cadmium zinc aluminum oxide CdZnAl$_4$O$_8$ (F$\bar{4}$3m) by GGA-PBEsol (remark: doubtful) → hole effective mass (harmonic mean over directions) 0.889 m₀
niobium vanadium nitride Nb$_4$VN$_5$ (I4/mmm) by HSE → largest atomic spin magnetic moment 1.560 Bohr magnetons
Na2HgSn (F-43m) by GGA-PBEsol → mean density of states in a window of roughly ±0.2 eV centred on E$_F$ 0.157 states/eV per atom, mean magnitude of the group velocity on the Fermi surface 8.067 10⁵ m/s
cesium nickel cadmium oxide Cs$_6$NiCdO$_2$ (P$\bar{6}$m2) by MACE-MPA-0 (machine-learned potential) (remark: without LO-TO splitting) → highest-frequency Γ mode without LO–TO splitting 234 cm-1
wurtzite zinc monoxide (P6$_3$mc), -1.2% [0001] uniaxial strain by Tersoff (force field) (remark: without LO-TO splitting) → highest-frequency Γ mode without LO–TO splitting 666 cm-1 [observed: unstrained ZnO (P63mc): highest zone-centre phonon 551.7 cm⁻¹ (single crystal, 10 K, inelastic neutron scattering)]
ZrGeO4 (I41/a) by HSE → calculated band gap E$_g$ 5.79 eV
InSbPAs (Pmm2) by r²SCAN (remark: doubtful: it relaxed to a cell whose proportions differ from the given one's by over 8%) → calculated band gap E$_g$ 0.00 eV
barium aluminum lead oxide BaAl$_2$PbO$_6$ (P4/mmm), at a pressure of 1.5 GPa by r²SCAN → average volume per atom 11.0 Å^3/atom
omega-titanium by GGA-PBEsol → mean density of states in a window of roughly ±0.2 eV centred on E$_F$ 0.984 states/eV per atom
cadmium manganese telluride CdMnTe$_2$ (P3m1) by SevenNet-0 (machine-learned potential) (remark: not the ground state) → c$_{44}$ 6.90 GPa
titanium tantalum nitride TiTaN$_2$ (P$\bar{3}$m1) by PET-OMat-S (machine-learned potential) → c$_{44}$ 157.9 GPa, Poisson's ratio from the Hill-averaged bulk and shear moduli 0.275, polycrystalline longitudinal sound velocity 6.850 km/s, S-wave velocity of the polycrystalline material 3.819 km/s, Debye temperature (elastic) 578.5 K
HfNb4C2N3 (R3m), at 16 GPa by r²SCAN → average volume per atom 10.6 Å^3/atom
Li2AuAs (Fm-3m) by LDA → average volume per atom 14.0 Å^3/atom
Ag5Cl3I2 (Immm) by GFN1-xTB (tight binding) → average volume per atom 24.6 Å^3/atom
Pb$_2$GeSi$_5$ (Cm), with the lattice vectors of Sn$_2$GeSi$_5$ by GGA-PBEsol → average nearest-neighbor distance 2.433 Å, average distance from the Pb site to its 4 nearest neighbors 2.655 Å
PtNi5 (Cmmm), spins alternating (100) planes by GGA-PBEsol (remark: doubtful: the run may have ended in a false, metastable or unconverged electronic or spin state) → average volume per atom 11.3 Å^3/atom
SiCl$_3$ (C2/m), shear strain of +4.5% between the [010] and [100] directions by rev-vdW-DF2 (remark: without LO-TO splitting) → highest-frequency Γ mode without LO–TO splitting 597 cm-1
CrSe2 (P-3m1), -0.75% biaxial strain in the (0001) plane by rev-vdW-DF2 → average volume per atom 19.6 Å^3/atom
CrTiCN (Cm), ε$_{biax}$ = +1.2% in the (001) plane by LDA → magnetic moment 0.00 μB/atom
lead difluoride (Fm$\bar{3}$m) by RPBE (remark: without LO-TO splitting) → highest-frequency Γ mode without LO–TO splitting 235 cm-1 [observed: highest zone-centre phonon 257 cm⁻¹ (300 K, Raman scattering)]
R8 Ge (R-3) by GGA-PBEsol → K$_0$ 64 GPa [observed: Ge (diamond cubic, Fd-3m): bulk modulus 77 GPa]
TiSi$_4$C$_5$ (R3m) by PET-MAD-S 1.6+D3(BJ) (machine-learned potential) → c$_{44}$ 94.60 GPa, Poisson's ratio from the Hill-averaged bulk and shear moduli 0.223, polycrystalline longitudinal sound velocity 10.62 km/s, S-wave velocity of the polycrystalline material 6.343 km/s, Debye temperature (elastic) 946.8 K
lutetium indium gallium oxide LuIn$_2$GaO$_6$ (R3) by GGA-PBE → arithmetic mean of the Voigt and Reuss shear moduli 64.48 GPa, E$_{VRH}$ 170.4 GPa, c$_{11}$ 273.1 GPa, c$_{12}$ 136.6 GPa, c$_{13}$ 102.7 GPa, c$_{33}$ 220.9 GPa
intermetallic PtIn$_2$ (Fm$\bar{3}$m), ε$_{biax}$ = +2% in the (001) plane by GGA-PBEsol (remark: without LO-TO splitting) → highest-frequency Γ mode without LO–TO splitting 146 cm-1
strontium zinc vanadium oxide SrZnVO$_4$ (I4mm) by BLYP → calculated band gap E$_g$ 0.00 eV
hafnium(III) nitride (P6$_3$/mmc) by GGA-PBEsol → frequency of the lowest Γ-point optical mode (negative values denote imaginary frequencies) 131.4 cm-1
TiMo2N3 (P-6m2) by GGA-PBE → mean density of states in a window of roughly ±0.4 eV centred on E$_F$ 0.444 states/eV per atom
Al$_5$P$_4$As (I$\bar{4}$), -3% equibiaxial strain in (001), other strain components zero by GGA-PBEsol → average nearest-neighbor distance 2.330 Å, min. P–1NN distance 2.322 Å, maximum distance from P to its first-shell neighbors 2.327 Å
tantalum titanium silicide TaTi$_3$Si$_4$ (Pmmm), ε$_{biax}$ = +1% in the (100) plane by GGA-PBEsol → average volume per atom 14.8 Å^3/atom
15R-zinc(II) sulfide by HSE → calculated band gap E$_g$ 3.50 eV [observed: ZnS (phase not stated): band gap 3.8 eV (298 K)]
Ge$_3$Sn$_3$N$_8$ (P$\bar{6}$) by SevenNet-0 (machine-learned potential) → c$_{44}$ 42.06 GPa, Poisson's ratio from the Hill-averaged bulk and shear moduli 0.327, hardness (Vickers, empirical estimate) 7.064 GPa, polycrystalline longitudinal sound velocity 5.767 km/s, S-wave velocity of the polycrystalline material 2.927 km/s, Debye temperature (elastic) 396.9 K
platinum nickel germanide PtNiGe$_2$ (Pmc2$_1$), +2% axial strain along [001] at fixed cross-section by GGA-PBE → mean density of states in a window of roughly ±0.2 eV centred on E$_F$ 0.311 states/eV per atom, strain energy 3.700 meV/atom, uniaxial normal stress (compression negative) 3.866 GPa